## wurtzite BeSe in P63mc
LDA results
formation energy: -0.8 eV/atom

## Cs2MgH4 in I4/mmm, +2.4% biaxial strain in the (100) plane
AM05 results
mean electronic relative permittivity: 3.643
long-wavelength refractive index (mean over directions): 1.909

## NaLuTe2 in P-3m1
PBEsol results
lowest optical phonon at the zone centre (negative if imaginary): 93.35 cm⁻¹
mean lattice thermal conductivity at 300 K: 2.011 W/(m K)
lattice thermal conductivity across the c axis at 300 K: 2.437 W/(m K)
lattice thermal conductivity along the c axis at 300 K: 1.157 W/(m K)
mean lattice thermal conductivity at 300 K with a single isotope of each element: 2.027 W/(m K)

## AuBiO4 in I-4
MACE-MPA-0 (machine-learned potential) results
remark: doubtful: it relaxed to a cell whose proportions differ from the given one's by over 8%
elastic constant C44: 7.03 GPa
Poisson's ratio (Hill average): 0.336
longitudinal speed of sound in a polycrystal: 2.375 km/s
transverse speed of sound in a polycrystal: 1.180 km/s
elastic Debye temperature: 151.5 K

## SrAgSCl in P4/nmm, +2.4% uniaxial strain along [001]
r²SCAN+D3(BJ)-ATM results
remark: without LO-TO splitting
highest zone-center phonon: 282 cm-1

## SrTa2O6 in C2/m, +1.2% shear strain between [100] and [010]
r2SCAN results
energy relative to the unstrained cell: 0.321 meV/atom
shear stress: 0.584 GPa

## LaAg3Al2 in Cmmm
AM05 results
volume: 20 Å³/atom
measured: LaAg3Al2 (P6/mmm): volume = 20.21 Å³/atom (diffraction)

## NbMo2Ru9 in P-3m1
HSE06 results
density of states within about 0.4 eV of the Fermi level: 0.780 states/eV per atom
highest zone-centre vibration of the computed cell: 229.5 cm⁻¹
energy of mixing from NbRu3 and MoRu3 in the Pm-3m structure: -4.249 meV/atom

## TiMoRuPt in Pmmm
HSE12s+SOC results
density of states within about 0.2 eV of the Fermi level: 0.787 states/eV per atom
mean Fermi velocity: 5.089 10⁵ m/s

## MoPtAl2 in P4/mmm, -3% biaxial strain in the (001) plane
PBEsol results
lowest optical phonon at the zone centre (negative if imaginary): 118.1 cm⁻¹

## CeNiO3 in R-3c
MS0 results
largest spin moment on one atom: 0.574 μB

## Sc6Se3Te2O in C2/m
SevenNet-l3i5 (machine-learned potential) results
transverse speed of sound in a polycrystal: 2.664 km/s
elastic Debye temperature: 324.9 K

## AuHg2BSe2S2 in Pmn21
PBEsol results
transverse speed of sound in a polycrystal: 1.573 km/s
elastic Debye temperature: 188.5 K

## Cs2Li2Cd2Te3Se in C2
DD-RSH-CAM results
theoretical band gap: 2.9 eV

## Fe5Si in Cmmm
r2SCAN results
density of states within about 0.2 eV of the Fermi level: 0.547 states/eV per atom
spin polarisation near the Fermi level: -35.41 %
largest spin moment on one atom: 2.767 μB

## Lu2GaTe in R-3m
WC results
formation energy: -0.8 eV/atom

## AlHfZn in I4mm
HSE06 results
bulk modulus: 98 GPa

## AgGaGeSe4 in I-4
PET-OMat-S (machine-learned potential) results
remark: without LO-TO splitting
highest zone-center phonon: 258 cm-1

## ordered In0.25Al0.75P0.5Sb0.5 in R3m
r²SCAN0 results
theoretical band gap: 2.1 eV

## Ca2CdTe3 in P-3m1, on the lattice of Ca2MgTe3
PBEsol results
lowest optical phonon at the zone centre (negative if imaginary): 59.51 cm⁻¹
mean electronic relative permittivity: 8.647
long-wavelength refractive index (mean over directions): 2.941

## Li2NaInI4 in P2/m
PBEsol results
electron effective mass: 0.36 m_e

## TaPt2SeS4Te in Cm
r²SCAN+D3(BJ) results
density of states within about 0.4 eV of the Fermi level: 0.229 states/eV per atom
highest zone-centre vibration of the computed cell: 390.2 cm⁻¹
energy of mixing from TaPt2Se5Te and TaPt2S5Te in the Cm structure: -18.01 meV/atom

## Zr3MoW2Si3 in Amm2
optPBE-vdW results
volume: 17 Å³/atom

## ZrNiCuAl in P-3m1
r2SCAN results
resistivity from phonons at 300 K (in the basal plane): 23.54 μΩ cm
resistivity from phonons at 300 K (along c): 55.77 μΩ cm
electron-phonon coupling constant λ: 0.288
electrons' mean free path at 300 K: 6.155 nm